Computed values

[DFT-LDA] NaBrF (space group I4/mmm): volume = 17.9 Å³/atom
[DFT (r2SCAN)] ordered Mo₀.₅W₀.₅N (space group P-6m2), ordered, space group P-6m2, 25% unlike pairs: volume = 10.2 Å³/atom
[DFT (PBE)] Ag1 H1 I1 Na1 (space group P4mm): volume = 24.3 Å³/atom
[MACE-MPA-0 (machine-learned potential)] Bi1 Na1 S2 (space group Fddd): volume = 24.0 Å³/atom
[DFT (PBEsol)] TiW4 (space group Fmmm), -1.6% biaxial strain in the (001) plane: volume = 15.4 Å³/atom
[rigid-ion Morse (force field)] O6 Sr2 Ti1 Zr1 (space group Fm-3m): volume = 13.1 Å³/atom
[DFT (PBEsol)] hcp Ni (space group P63/mmc): volume = 10.4 Å³/atom; vs observed: Ni (Fm-3m): volume 10.94 Å³/atom (diffraction)
[PBE+D3(BJ)] AuInTe2 (space group P-6m2): volume = 33.6 Å³/atom